Q: What does MACE-MPA-0 (machine-learned potential) give for MgLaPd2Si (I-4m2)?
A: The bulk modulus K is 83 GPa.

Q: What does HSE06 give for the Y-Pt-Au compound Y2PtAu (Amm2, No. 38)?
A: The volume per atom is 23 Å3/atom.

In experiments on GaSe (P63/mmc) at ambient pressure, the volume is 24.24 Å³/atom (diffraction).
Task: estimate the vdW-DF2 result for β-GaSe (P63/mmc) (at 2 GPa).
Answer: volume per atom 26 Å3/atom

Task: estimate the SevenNet-0 (machine-learned potential) result for the ruthenium palladium silicide Ru2PdSi2 (P4/mbm, No. 127).
Answer: GH 40.97 GPa, E_VRH 115.0 GPa, elastic stiffness c11 233.0 GPa, elastic stiffness c12 178.8 GPa, elastic stiffness c13 173.2 GPa and elastic stiffness c33 289.2 GPa

In experiments on SrO (cubic, Fm-3m), the density is 4.99 g/cm³ (single crystal, 300 K).
Q: What does r²SCAN give for the strontium oxide SrO (P63/mmc, No. 194) (starting from the wurtzite structure)?
A: The mass density is 4.236 g cm⁻³, the nearest-neighbor distance averaged over all atoms is 2.465 angstrom, the a-axis lattice constant is 4.270 angstrom, the lattice parameter c is 5.144 angstrom and the minimum Sr–neighbor distance d_min is 2.465 angstrom.

Task: estimate the r²SCAN result for the Ca-Ag compound Ca3Ag2 (Immm, No. 71).
Answer: ΔEf -0.2 eV/atom

Q: What does LDA give for AlGaMgSe3Te (P1, No. 1) (remark: doubtful: it includes the strain energy of another functional's geometry)?
A: The ΔEf is -0.8 eV/atom.

Task: estimate the vdW-DF-cx result for Pd3TeS5 (Cm, No. 8).
Answer: near-Fermi-level density of states (DOS, window half-width ≈ 0.4 eV) 0.390 states/eV per atom

Task: estimate the rSCAN result for Al (I4/mmm, No. 139) (remark: doubtful).
Answer: average Fermi velocity 15.29 10⁵ m/s

As measured, unstrained CaAl2O4 (P21/c) has a volume of 12.73 Å³/atom (diffraction).
Task: estimate the r2SCAN-L result for the calcium aluminum oxide CaAl2O4 (P21/m, No. 11) (uniaxial strain ∥ [100]: +2.4%).
Answer: volume per atom 10 Å3/atom

Q: What does HSE06 give for tetragonal SiS2 (I-42d)?
A: The calculated VBM–CBM gap is 4.2 eV.

Q: What does PET-MAD-S 1.6 (machine-learned potential) give for HgMg3S3Se (Cm, No. 8)?
A: The ΔEf is -1.3 eV/atom.

Q: What does LDA give for VS2 (R-3m) (+1.6% biaxial strain in the (0001) plane, other dimensions held) (remark: doubtful)?
A: The E_strained − E_unstrained is 5.834 meV per atom and the average in-plane normal stress (+ tensile, − compressive) is 3.334 GPa.

Q: What does r2SCAN-L give for Lu2AgSn (Fm-3m) (on the lattice of Y2AgSn)?
A: The near-Fermi-level density of states (DOS, window half-width ≈ 0.2 eV) is 0.959 states/eV per atom and the average Fermi velocity is 3.514 10⁵ m/s.

Task: estimate the r2SCAN+rVV10 result for the magnesium nickel oxide Mg2NiO3 (Immm, No. 71) (uniaxial strain ∥ [100]: -1.5%).
Answer: net magnetic moment μ 0.0 μB/atom

Q: What does HLE17 give for Pt3HgO6 (Cmmm) (remark: doubtful: the gap is so narrow that the bands may be inverted)?
A: The harmonic mean of the directional hole effective masses is 0.814 m₀.

Q: What does PBEsol give for the yttrium titanium tantalum oxide YTi2TaO8 (I-4m2, No. 119)?
A: The n_avg (long-wavelength limit, mean over directions) is 2.284 and the birefringence n∥ − n⊥ relative to the optic axis is 0.220.

Task: estimate the r²SCAN result for In2S3 (R-3c) (+1% biaxial strain in the (10-10) plane).
Answer: E_strained − E_unstrained 1.661 meV per atom and average in-plane normal stress (+ tensile, − compressive) 1.180 GPa

Task: estimate the SOGGA result for CaPd2Ag4 (I4/mmm).
Answer: elastic stiffness c33 202.2 GPa, elastic stiffness c44 29.56 GPa, Poisson's ratio (Hill) 0.358, polycrystalline P-wave velocity 4.172 km/s, speed of sound (shear waves, polycrystal) 1.962 km/s and θD from the mean sound velocity 252.2 K

Q: What does r²SCAN give for the strontium iridium zinc carbide Sr2IrZnC (P4/mmm, No. 123) (at the lattice parameters of Sr2IrAuC)?
A: The nearest-neighbor distance averaged over all atoms is 2.535 angstrom and the mean distance between the zinc site and the 8 closest atoms is 3.348 angstrom.

When SrHfF6 (P21/c) is measured, the volume is 15.94 Å³/atom (293 K, diffraction).
Task: estimate the r²SCAN result for the strontium hafnium fluoride SrHfF6 (Fm-3m, No. 225) (initial space group R-3).
Answer: volume per atom 22 Å3/atom

Task: estimate the r²SCAN result for the Ta-Ni-Sn compound TaNi6Sn (P4/mmm, No. 123) (remark: without LO-TO splitting).
Answer: highest-frequency Γ mode without LO–TO splitting 261 cm-1

Q: What does PBEsol give for the cadmium aluminum bismuth oxide Cd2AlBiO6 (R3, No. 146)?
A: The elastic stiffness c33 is 181.1 GPa, the elastic stiffness c44 is 30.48 GPa, the Poisson's ratio (Hill) is 0.353, the polycrystalline P-wave velocity is 5.238 km/s, the speed of sound (shear waves, polycrystal) is 2.499 km/s and the θD from the mean sound velocity is 361.6 K.

Task: estimate the r²SCAN result for the potassium silver oxide KAgO2 (C2/c, No. 15).
Answer: frequency of the lowest Γ-point optical mode (negative values denote imaginary frequencies) 98.55 cm-1

Task: estimate the rMS-RPBEl result for the Rh-Cu compound Rh4Cu (I4/m, No. 87).
Answer: near-Fermi-level density of states (DOS, window half-width ≈ 0.4 eV) 1.226 states/eV per atom

Task: estimate the PBEsol result for the yttrium aluminum telluride YAlTe3 (P21/m, No. 11) (remark: doubtful).
Answer: harmonic mean of the directional hole effective masses 0.483 m₀

Task: estimate the LAK result for SrTi2Ir3 (P4/mmm).
Answer: near-Fermi-level density of states (DOS, window half-width ≈ 0.2 eV) 0.551 states/eV per atom

Task: estimate the OFR2 result for V3Ag4 (P6/mmm).
Answer: near-Fermi-level density of states (DOS, window half-width ≈ 0.2 eV) 0.689 states/eV per atom

Task: estimate the TPSSh result for Al2Ga2N3P (Cmm2, No. 35).
Answer: calculated min. direct gap 0.710 eV

Task: estimate the AM05 result for Fr2CaZnI6 (P-3m1) (remark: doubtful: it includes the strain energy of another functional's geometry).
Answer: ΔEf -1.3 eV/atom

Q: What does r²SCAN give for the tantalum silicide Ta2Si (P-3m1, No. 164) (ε_biax = -2% in the (10-10) plane) (remark: without LO-TO splitting)?
A: The highest-frequency Γ mode without LO–TO splitting is 438 cm-1.

Q: What does PBEsol give for the magnesium mercury zinc telluride MgHgZn2Te4 (P3m1, No. 156) (ε_biax = -3% in the (0001) plane)?
A: The frequency of the lowest Γ-point optical mode (negative values denote imaginary frequencies) is 22.18 cm-1.